Computed values

Compound	Symmetry	Case	experimental value	Method	Remark	Volume [Å³ per atom]
BaSr3H4N4	Imm2	-	-	GGA-PBEsol	-	15.4
Ag2GeSSe2	No. 36	-	-	PET-OMat-S (machine-learned potential)	-	25.2
Ba2LuPO6	No. 225	(001) in-plane biaxial strain of +1.6%	-	HSE	-	12.8
W3MoAl2C2	P3m1	-	-	PET-OMAD-S (machine-learned potential)	-	13.1
HgZn2STe2	No. 119	-	-	GGA-PBEsol	-	26.7
Cu2NiSiO4	P2/m	-0.8% uniaxial strain along [001]	-	r²SCAN	-	10.0
Hf4C	No. 221	-	-	MS-PBEl	-	18.7
Ti2S	No. 194	-	Ti2S (Pnnm): volume 14.72 Å³/atom (diffraction)	HSE	-	15.7
ordered Zn2Se0.5S0.5Po	No. 82	+2% strain applied along the [110] axis	-	PBEsol+D3	-	25.4
FrAgS	No. 63	-	-	r2SCAN+D3(BJ)	-	34.3
NaCl-type RbI	-	-	volume 49.21 Å³/atom (diffraction)	DFT-LDA	-	44.9
IrCuZn4	No. 123	-	-	BLYP	-	18.1
Hg4Zn2SeTe5	No. 8	-	-	HSE	-	32.1
ordered TlCd0.5Zn0.5F3	No. 123	(001) in-plane biaxial strain of +2.4%	-	DFT-LDA	-	15.1
Ta2V3Co	No. 166	-	-	r²SCAN	-	14.3
Zn2Ge	No. 225	-	-	r2SCAN+D3(BJ)	-	17.4
GaAlPBi	No. 156	-	-	vdW-DF3-opt2	-	25.9
Zr2PdGa	No. 123	-	-	SevenNet-l3i5 (machine-learned potential)	doubtful: it relaxed to a cell whose proportions differ from the given one's by over 8%	18.8
RbLiSnCl6	P312	+0.8% biaxial strain in the (0001) plane	-	GGA-PBEsol	-	29.8
Ti2MoAl	P4/mmm	-	-	HSE	-	16.0
K2ZrO3	No. 65	-	K2ZrO3 (Pnma): volume 18.20 Å³/atom (diffraction)	DFT-LDA	-	15.1
HfPtPdCu	No. 119	(001) in-plane biaxial strain of +0.8%	-	AM05	-	15.1
RbCaH2F	No. 123	-	-	GGA-PBEsol	-	17.7
ordered Ga0.5Al0.5N	No. 123	(100) in-plane biaxial strain of -2%	-	GGA-PBEsol	-	8.6
LaAgGa2Al	No. 119	-	-	TM	-	20.0
YSc2Rh3Ni3In3	No. 44	-	-	r²SCAN	-	16.4
LaAl3	No. 59	-	-	r2SCAN+SOC	-	22.2
Hf2Nb5VS12	P1	-	-	HSE	-	20.9
ordered In0.4Ga0.2Al0.4Sb	No. 160	at p = 2 GPa	-	DFT-LDA	-	29.3
Hf2InN	P63/mmc	-	-	PET-OMat-S (machine-learned potential)	-	17.0
Mg3AgCu2	No. 164	-	-	r²SCAN	-	16.2
MnPtF6	No. 148	+3% strain applied along the [11-20] axis	unstrained MnPtF6 (R-3): volume 13.30 Å³/atom (diffraction)	r²SCAN	-	13.6